First-principles data

orthorhombic Sr$_{2}$ScGaO$_{5}$, (010) facet by r2SCAN (remark: may be polar) → E$_{surf}$ 2.16 J/m2
AgIn$_{2}$SbTe$_{2}$ in I$\bar{4}$m2 by r2SCAN → crystallographic density D$_{x}$ 5.73 g cm⁻³, E$_{compound}$ − E$_{competing}$ phases 9 meV atom⁻¹, atomization energy per atom 2.78 eV atom⁻¹
BaMgBi$_{2}$ in I4/mmm by r2SCAN+rVV10 → formation energy -0.82 eV atom⁻¹
Mn$_{4}$C in Pm$\bar{3}$m by r2SCAN+DMFT at 600 K with a fixed double counting, paramagnetic, with an assumed rate for phonons → electrical resistivity at 600 K from dynamical mean-field theory 203 μΩ-cm, paramagnetic-state thermoelectric power at 600 K from dynamical mean-field theory -1 μV K⁻¹
Sc$_{4}$BiS$_{2}$ in Cmcm by r2SCAN → net magnetic moment μ 0.00 μ_B/atom
Ge2Te3 in C2/m by r2SCAN → V/N 38.9 Å³ per atom
Sr$_{2}$Ca(BO$_{3}$)$_{2}$ in C2/c by r2SCAN → formation energy -3.11 eV atom⁻¹
SrN2 in I4/mmm by r2SCAN → crystallographic density D$_{x}$ 4.15 g cm⁻³, E$_{compound}$ − E$_{competing}$ phases -185 meV atom⁻¹, atomization energy per atom 4.45 eV atom⁻¹, N(E$_{F}$) 0.04 per eV per atom
CaSmGa4 in F-43m by isotropic Eliashberg theory in r2SCAN → isotropic Eliashberg T$_{c}$ 1.5 K
Sr$_{2}$NH (strontium nitride hydride) in R$\bar{3}$m by r2SCANh → V/N 19.8 Å³ per atom
La$_{4}$PtTe$_{3}$ in Cmmm by r2SCAN → formation energy -1.68 eV atom⁻¹
ScZr$_{2}$N$_{3}$ in P$\bar{3}$m1 by r2SCAN → r2SCAN resistivity of a square wire of width 8 nm at 300 K, including any spin-orbit correction 25.5 μΩ-cm, r2SCAN Drude scattering time τ of electrons at 300 K, including any SOC correction 6.6 fs, ρ$_{ph}$(77 K) from Ziman's formula (r2SCAN, with any SOC correction) 1.28 μΩ-cm, Drude plasma frequency from r2SCAN, SOC-corrected where applicable 6.61 eV, r2SCAN phonon-limited temperature coefficient of resistivity α at 300 K with any correction for spin-orbit coupling 0.446 % per K, maximum-to-minimum directional resistivity ratio 1.37
Mg$_{4}$TeSe$_{2}$S in P$\bar{4}$m2 by Boltzmann equation in r2SCAN+rVV10 → r2SCAN BTE coherent share of κ$_{lat}$ at 300 K 0.81 %, ratio of largest to smallest principal lattice thermal conductivity at 300 K from the phonon Boltzmann equation at the r²SCAN level 1.85, κ$_{lat}$ along the lowest-conductivity axis (T = 300 K, BTE, r²SCAN) 6.16 W/(m K), mean relative phonon linewidth at 300 K (BTE, r2SCAN) 0.81 %, average κ$_{L}$ at 300 K (BTE, r2SCAN) 9.65 W/(m K), average lattice thermal conductivity at 300 K for a grain size of 20 nm (r2SCAN+rVV10) 2.82 W/(m K)
NiGe(BO$_{3}$)$_{2}$ in R$\bar{3}$ by r2SCAN+U (remark: the magnetic order is undecided) → net magnetic moment μ 0.20 μ_B/atom
benitoite-type BaSi$_{4}$O$_{9}$ by r2SCAN0 → formation energy -3.17 eV atom⁻¹
GeSi3O8 in P3221 by MPB, on r2SCAN with the gap of HSE06 → minimum wavelength for anomalous GVD in a waveguide 711 nm
RbTl$_{2}$Sn$_{2}$ in I4/mmm by r2SCAN+rVV10, with independent particles → optical constant k of the film at 248 nm 2.32, film RI at 248 nm 0.95
LiCaTa$_{2}$O$_{6}$F in Imma by r2SCAN → bulk modulus 140 GPa
MnNb$_{2}$O$_{6}$ (manganese(II) niobate) in Pbcn by time-dependent r2SCAN → main EELS peak energy (TDDFT) 25.0 eV
SrScIO6 in P312 by r2SCAN → V/N 14.5 Å³ per atom
MgO (magnesium monoxide) by r2SCAN → high-frequency relative permittivity 3.00, wavenumber of the softest optical phonon 399 1/cm, frequency of the highest optical mode at the Γ point (LO–TO splitting included) 719 1/cm, Pekar factor 1/ε$_{∞}$ − 1/ε_0 0.231 [experiment: electronic permittivity 2.95 (rocksalt, single crystal, 295 K, infrared reflectance)]
BiMg$_{2}$VO$_{6}$ in Cmcm by r2SCAN → V/N 13.3 Å³ per atom
β-cadmium(II) oxalate by r2SCAN+rVV10 → V/N 11.4 Å³ per atom [experiment: volume 11.66 Å³/atom (293 K, diffraction)]
TaBSe in R$\bar{3}$m by r2SCAN → crystallographic density D$_{x}$ 9.62 g cm⁻³, E$_{compound}$ − E$_{competing}$ phases -25 meV atom⁻¹, atomization energy per atom 6.43 eV atom⁻¹, N(E$_{F}$) 0.16 per eV per atom